Computed values

We ran r2SCAN+rVV10 on palladium tin sulfide (PdSnS) (Pmn21, no. 31) and found that its ΔHf is -0.55 eV atom⁻¹. We ran DFT-r2SCAN on calcium hafnium ruthenium boride (CaHfRu6B4) (Pmmm, no. 47) and found that its ΔHf is -0.41 eV atom⁻¹. We ran DFT-PBE on CeRuGa2 (Cmcm) and found that its ΔHf is -0.60 eV atom⁻¹. We ran DFT-r2SCAN on LiCuO (I4/mmm) and found that its ΔHf is -1.30 eV atom⁻¹. In experiments on it, the formation enthalpy is -391.9 kJ/mol, or -1.354 eV/atom (powder, 298 K, oxide melt drop solution calorimetry). When GeBrCl (Pnma, no. 62) is calculated with r2SCAN+rVV10, the ΔHf is -0.73 eV atom⁻¹. We ran r2SCAN+D4 on δ-GaSe (P63mc, no. 186) and found that its ΔHf is -0.68 eV atom⁻¹. Experiment gives GaSe (phase not stated) a formation enthalpy of -161.2 kJ/mol, or -0.8354 eV/atom. When potassium sodium antimonide (K2NaSb) (Cmcm, no. 63) is calculated with DFT-HSE06, the ΔHf is -0.46 eV atom⁻¹. When Ra3PbO (Pm-3m) is calculated with DFT-r2SCAN, the ΔHf is -1.41 eV atom⁻¹. When Tl2MgSiSe4 (C2/c, no. 15) is calculated with r2SCAN+rVV10, the ΔHf is -0.74 eV atom⁻¹. When tungsten gallium germanide (WGa2Ge) (P42/mnm, no. 136) is calculated with DFT-PBE, the ΔHf is 0.05 eV atom⁻¹. We ran r2SCAN+rVV10 on Si2PF11 (Cm, no. 8) and found that its ΔHf is -3.14 eV atom⁻¹. We ran DFT-r2SCAN on intermetallic HfRe (Pm-3m, no. 221) and found that its ΔHf is -0.34 eV atom⁻¹. We ran vdW-DF-cx on SnGeO3 (R-3) and found that its ΔHf is -1.62 eV atom⁻¹. When calcium beryllium silicide (CaBeSi2) (Cmcm, no. 63) is calculated with vdW-DF-cx, the ΔHf is -0.32 eV atom⁻¹. We ran DFT-r2SCAN on titanium niobium germanide (TiNb2Ge) (P42/mmc, no. 131) and found that its ΔHf is -0.35 eV atom⁻¹. When Na4MoO5 (I4) is calculated with DFT-r2SCAN, the ΔHf is -2.06 eV atom⁻¹.